DFT results

We ran LDA on MoGaAs (space group No. 107) ((110)-plane biaxial strain: -1.6%) and found that its mean atomic volume is 14.3 Å³/atom. When VPO5 (vanadyl phosphate) (space group No. 12) is calculated with PBEsol, the mean atomic volume is 11.8 Å³/atom. Experimentally, VPO5 (Pnma) has a volume of 11.87 Å³/atom (diffraction). When ordered Sn0.5Ge0.5 (space group No. 186) (+1.6% uniaxial strain parallel to [11-20]) is calculated with r2SCAN, the mean atomic volume is 29.0 Å³/atom. We ran PET-MAD-S 1.6 (machine-learned potential) on YScV2Si4S4 (space group No. 107) ((001)-plane biaxial strain: +1.6%) and found that its mean atomic volume is 16.4 Å³/atom. We ran PBE on zinc-blende cadmium telluride (space group No. 216) (+0.5% uniaxial strain parallel to [001]) and found that its mean atomic volume is 36.4 Å³/atom. Experimentally, unstrained CdTe (F-43m) has a volume of 34.01 Å³/atom (diffraction). When SnGe2Te3 (space group Cm) (-3% biaxial strain in the (100) plane) is calculated with PBE, the mean atomic volume is 28.9 Å³/atom. When Ru4GeSi3 (space group R3) (-1.5% uniaxial strain along [0001]) is calculated with MACE-MPA-0 (machine-learned potential), the mean atomic volume is 13.4 Å³/atom. When YRe2Fe10 (space group No. 71) is calculated with PBE, the mean atomic volume is 13.1 Å³/atom.